Simulation summary

LaMnNiSi<sub>2</sub> [I-4m2] / r²SCAN / magnetic moment per atom: 0.8 μ_B/atom
Rb<sub>2</sub>LiMoCl<sub>6</sub> [P-6m2] / r²SCAN / density: 3.06 g/cm3 / formation energy ΔE<sub>cp</sub> relative to the most competing phases: 22 meV per atom / cohesion energy: 3.47 eV/atom
CsPt<sub>3</sub>Bi [Cmcm] / r²SCAN / magnetic moment per atom: 0.0 μ_B/atom
CdSiTe3 [C2/m] / vdW-DF3-opt2 / density: 5.25 g/cm3 / formation energy ΔE<sub>cp</sub> relative to the most competing phases: 51 meV per atom
Cd<sub>5</sub>(BO<sub>3</sub>)<sub>3</sub>F [Cm] / r2SCANh / volume per atom: 12 Å³ per atom [measured: volume 12.13 Å³/atom (293 K, diffraction)]
CsSnI3 [Pnma] / HSE06 / calculated band gap: 1.1 eV
Nb5B12 [R-3m], no spin / r²SCAN / E<sub>f</sub>: -0.7 eV/atom
ScMgPt2 [P4/mmm] / r²SCAN / incompressibility: 144 GPa / G: 51 GPa / Young's modulus E: 136 GPa
YbAs<sub>2</sub>O<sub>4</sub>Cl [Pnc2] / r²SCAN (remark: the magnetic order is undecided) / magnetic moment per atom: 0.1 μ_B/atom
LuNi4P2 [P42/mnm] / PBE / density: 8.80 g/cm3 / cohesion energy: 5.14 eV/atom / electronic density of states at the Fermi level N(E<sub>F</sub>): 0.71 per eV per atom
EuAu [Pm-3m] / PBE / magnetic moment per atom: 3.6 μ_B/atom
Sr<sub>3</sub>Cu<sub>2</sub>AuAs<sub>3</sub> [Cmcm] / r2SCAN+rVV10 / magnetic moment per atom: 0.0 μ_B/atom
Sm<sub>5</sub>Mg<sub>4</sub>N<sub>7</sub>S<sub>4</sub> [P4/mmm] / r2SCAN+rVV10 / E<sub>f</sub>: -1.5 eV/atom
copper carbodiimide [Cmcm] / r2SCAN+rVV10 / E<sub>f</sub>: 0.3 eV/atom
Rb<sub>2</sub>PtAs<sub>2</sub> [Pnma] / r²SCAN / magnetic moment per atom: 0.0 μ_B/atom
lithium chromate [I-42d] / PBEsol / density: 2.66 g/cm3 [measured: Li2CrO4 (phenacite structure, R-3): density 2.426 g/cm³]